GFN1-xTB (tight binding) gives WMoS3Se (P3m1, trigonal) (+0.8% biaxial strain in the (0001) plane) (remark: doubtful: it relaxed to a cell whose proportions differ from the given one's by over 8%) a computed smallest direct gap of 0.718 eV.
HSE06 gives a free-standing 2D crystal of WMoS2Se2 (+0.8% biaxial strain in its plane) a computed smallest direct gap of 2.171 eV.
LDA predicts that NiGaAs (nickel gallium arsenide) (F-43m, cubic) has an elastic constant C44 of 41.52 GPa, a Poisson's ratio (Hill average) of 0.374, a longitudinal speed of sound in a polycrystal of 4.873 km/s, a transverse speed of sound in a polycrystal of 2.186 km/s and an elastic Debye temperature of 299.6 K.
rVV10 predicts that Al6N5As (R32, rhombohedral) has a computed band gap of 0.49 eV.
PBEsol predicts that ScTaPd6 (P4/mmm) has a formation energy of -0.71 eV/atom.
PBE0@PBE predicts that Na2Ba6TaBiO12 (R-3, rhombohedral) has a computed smallest direct gap of 4.726 eV.
PBEsol gives SrLa2P2Cl2 (Cc, monoclinic) (-1% biaxial strain in the (001) plane) a computed smallest direct gap of 1.044 eV.
PBEsol gives the Pt-Co-Ni compound PtCo2Ni (P3m1, trigonal) a density of 12.99 g/cm³, a mean distance to the nearest neighbour of 2.457 Å, a lattice constant a of 2.595 Å, a lattice constant c of 8.141 Å and a mean distance from the Pt site to its 12 nearest neighbours of 2.619 Å.
PBE gives BaSrTi2O6 (barium strontium titanium oxide) (Amm2, orthorhombic) (+4.5% biaxial strain in the (001) plane, other dimensions held) an energy relative to the unstrained cell of 46.83 meV/atom and a mean in-plane stress, positive in tension of 11.68 GPa.
r2SCAN+D3(BJ) predicts that NaGaS2 (P-6m2) (on the lattice of InGaS2) has a density of states within about 0.2 eV of the Fermi level of 0.632 states/eV per atom.
PBEsol predicts that LaRu3As2 (lanthanum ruthenium arsenide) (P6/mmm, hexagonal) (+1.6% biaxial strain in the (0001) plane, other dimensions held) (remark: doubtful) has an energy relative to the unstrained cell of 9.588 meV/atom.
Tersoff (force field) gives SiO2 (Fd-3m) (+1% biaxial strain in the (111) plane) a volume of 18.4 Å³/atom. In experiments on unstrained SiO2 (Fd-3m), the volume is 15.04 Å³/atom (diffraction).
r²SCAN gives Li2ClBr (P3m1, trigonal) (+1% biaxial strain in the (0001) plane) a volume of 22.9 Å³/atom.
PBEsol predicts that Mg4As2Se (P-6m2, hexagonal) has a volume of 27.1 Å³/atom.
PBE gives La2V3Ni9As7 (lanthanum vanadium nickel arsenide) (P-6, hexagonal) a largest spin moment on one atom of 0.000 μB.
PBE predicts that Tl6TeO6 (R-3, rhombohedral) has a lattice constant a of 9.724 Å, a lattice constant c of 11.20 Å, a density of 7.876 g/cm³ and a mean distance to the nearest neighbour of 2.177 Å.
PBE+D3 predicts that GaAl2N2As (I-4m2, tetragonal) (remark: doubtful: it includes the strain energy of another functional's geometry) has a formation energy of -0.49 eV/atom.
PET-OMat-S (machine-learned potential) predicts that Zn2SeTe (P3m1) (remark: without LO-TO splitting) has a highest zone-center phonon frequency of 196 cm-1.
SevenNet-l3i5 (machine-learned potential) predicts that ScGaAlN3 (scandium gallium aluminum nitride) (Imm2, orthorhombic) has a shear modulus (Hill average) of 99.10 GPa, a Young's modulus (Hill average) of 257.6 GPa, a Poisson's ratio (Hill average) of 0.300, a longitudinal speed of sound in a polycrystal of 8.273 km/s, a transverse speed of sound in a polycrystal of 4.423 km/s and an elastic Debye temperature of 681.9 K.
PBE gives BaAl2SnO6 (R32) a mean electron effective mass of 0.18 m_e.
r²SCAN gives a free-standing 2D crystal of VOCl a largest spin moment on one atom of 1.859 μB.
PET-OMat-S (machine-learned potential) predicts that PbHgS2 (lead mercury sulfide) (P3m1, trigonal) has a volume of 31.4 Å³/atom.
PBEsol gives Cd2SSe (P3m1, trigonal) (+0.75% biaxial strain in the (11-20) plane) a volume of 26.4 Å³/atom.
PBEsol gives Cu2S (copper sulfide) (Pn-3m, cubic) (+3% biaxial strain in the (001) plane, other dimensions held) a computed smallest direct gap of 1.430 eV. When Cu2S (γ (chalcocite), P21/c) is measured, the smallest direct gap is 1.83 eV (film, 300 K, transmission and reflection).